Compound	Space group	System	Method	Remark	Result
BiCu16Al15Se16S16	C2	(100) surface	r2SCAN meta-GGA	perhaps lowered by a distortion	γ_surf 1.10 J m-2
GaInSe₃	P6₁	-	the study of doping limits (r²SCAN, against HSE06's band edges)	-	n-type doping limit below the CBM -0.09 eV; lowest Fermi level attainable by p-type doping, referenced to the VBM 0.51 eV; min(n-type doping limit below CBM, p-type doping limit above VBM) -0.09 eV
CsSbCl₄	P2/c	-	DD-r²SCANH with spin-orbit coupling	-	computed band-gap energy 5.47 eV
CrIn₃₂Hg₇Se₂₄	P1	-	r²SCAN+rVV10	the magnetic order is undecided	net magnetization 0.05 Bohr magnetons per atom
GaHf₄C₂	Cmcm	-	r²SCAN+rVV10	-	compression modulus 179 GPa
caesium tungstate (Cs₂WO₄)	C2/m	(401̄) surface plane	r²SCAN+rVV10	-	γ_surf 0.29 J m-2
Sr2Ag2Al	Fdd2	-	revTPSS	-	formation energy -0.21 eV per atom
V3Cr3C	Fd-3m	-	r2SCAN meta-GGA	-	modulus of elasticity in shear 137 GPa; Young's modulus E 350 GPa
Si2(CN2)N2	C2	no spin	r²SCAN+rVV10	-	formation energy -0.81 eV per atom
Sr2Ga2O5	Pbca	-	an estimate of Ce³⁺'s light (r²SCAN+U ΔSCF and a learned potential's force constants)	-	estimated ΔE_Stokes(Ce³⁺) 0.41 eV; est. emission FWHM per band (Ce³⁺ doublet, 300 K) 253 meV
wurtz-stannite CZSiS(010) slab	-	-	the study of adsorption in HSE06+D4 (starting from r²SCAN's structures)	-	adsorption energy of hydrogen from HSE06 with the D4 dispersion correction 1.50 eV
witherite (barium carbonate)	-	gap: HSE06, wavelength: 589, thickness: 500	r2SCAN meta-GGA	-	computed Kane energy at the minimum direct band gap 0.00 eV